DFT results

Al2 S1 Se1 Te1 in #9
functional: PBEsol
min. optical phonon freq. at Γ (imag. as negative): 49.34 cm^-1
mean clamped-ion dielectric constant: 5.739
orientationally averaged refractive index in the long-wavelength limit: 2.396

Li1 Na1 Ra1 Se4 Sn1 in #82
functional: HSE06
computed energy band gap: 2.90 eV

Si3 Te4 in #166
functional: LDA
remark: doubtful
mean density of states in a window of roughly ±0.2 eV centred on EF: 0.512 states/eV per atom

Cl1 K1 O2 in #63
functional: MS1
computed energy band gap: 3.04 eV

RbTaF3 in Pm-3m, -2.25% biaxial strain in the (001) plane
functional: HSE06
volume per atom: 16.1 Å³/atom

ordered Mg0.2Cd0.8Se in #160
functional: PET-OMAD-S (machine-learned potential)
elastic constant C44: 12.19 GPa
Poisson's ratio νH in the Hill approximation: 0.372
longitudinal wave velocity of the polycrystalline aggregate: 3.627 km s⁻¹
aggregate shear-wave velocity VS: 1.637 km s⁻¹
Debye temperature from elastic constants: 181.6 K

Al3 Co1 in #63
functional: SevenNet-0 (machine-learned potential)
polycrystalline shear modulus in the Voigt-Reuss-Hill approximation: 33.85 GPa
Young's modulus (Voigt–Reuss–Hill average): 92.69 GPa
Poisson's ratio νH in the Hill approximation: 0.369
longitudinal wave velocity of the polycrystalline aggregate: 6.221 km s⁻¹
aggregate shear-wave velocity VS: 2.833 km s⁻¹
Debye temperature from elastic constants: 396.7 K

TiSeTe in F-43m
functional: TASK
mean density of states in a window of roughly ±0.4 eV centred on EF: 0.355 states/eV per atom

As4 Au2 Ba3 Zn2 in #164, [1-100] axis strained uniaxially by +3%
functional: PBEsol
remark: without LO-TO splitting
highest Γ-point phonon frequency: 198 cm^-1

wolframite-type ScTaO4, +2% strain along [100], no Poisson relaxation
functional: HSE06
computed energy band gap: 5.68 eV

Al4 La1 Nb1 in #216
functional: r²SCAN
theoretical density: 4.909 g cm⁻³
average nearest-neighbor distance: 2.873 Å
lattice parameter a: 7.718 Å
average distance from the La site to its 16 nearest neighbors: 3.237 Å

cubic Ca2Sn in #225, [001] axis strained uniaxially by -2%
functional: r²SCAN
computed energy band gap: 0.82 eV
lab value: unstrained Ca2Sn (Pnma): band gap 0.9 eV (298 K, from conductivity slope or optical absorption edge, not stated which)

Ca2SnO4 in I4/mmm
functional: r²SCAN
volume per atom: 13.8 Å³/atom
lab value: Ca2SnO4 (Pbam): volume 13.02 Å³/atom (diffraction)

H6 Mg2 Sr1 in #123
functional: MACE-MPA-0 (machine-learned potential)
E_form: -0.40 eV atom⁻¹

C1 Hf1 In1 Sc2 in #123, [110] axis strained uniaxially by +1.5%
functional: vdW-DF-cx
mean density of states in a window of roughly ±0.2 eV centred on EF: 0.411 states/eV per atom
E_strained − E_unstrained: 2.606 meV atom⁻¹
uniaxial stress (tension positive): 3.006 GPa

Cd1 Se2 Te2 Zn3 in #160, [11-20] axis strained uniaxially by +2.25%
functional: PET-OMat-S (machine-learned potential)
volume per atom: 28.4 Å³/atom

Ru2CuPtO8 in Immm, -1% biaxial strain in the (100) plane
functional: r²SCAN
remark: without LO-TO splitting
highest Γ-point phonon frequency: 757 cm^-1

Ca1 Ge1 in #63, (001) biaxial strain, ε = +3%
functional: MACE-MPA-0 (machine-learned potential)
remark: without LO-TO splitting
highest Γ-point phonon frequency: 193 cm^-1

SnAlSe in P4/nmm
functional: PBEsol
E_form: -0.05 eV atom⁻¹

Bi1 Cu1 O4 in #65, (001) biaxial strain, ε = +1%
functional: PBEsol
mean density of states in a window of roughly ±0.2 eV centred on EF: 0.393 states/eV per atom
E_strained − E_unstrained: 1.655 meV atom⁻¹
average in-plane stress (tensile positive): 2.216 GPa

C2 Ga2 Nb3 V1 in #156
functional: PBEsol
E_form: -0.59 eV atom⁻¹

Ag1 I6 K2 Y1 in #146
functional: r²SCAN
harmonic mean of the directional hole effective masses: 0.847 m₀

R-Nb2O5 in C2/m, -3% uniaxial strain along [001]
functional: HSE06
volume per atom: 13.6 Å³/atom
lab value: unstrained Nb2O5 (C2/m): volume 14.64 Å³/atom (diffraction)

Al1 B3 Ga1 N5 in #160, under 10 GPa
functional: r²SCAN
remark: without LO-TO splitting
highest Γ-point phonon frequency: 1270 cm^-1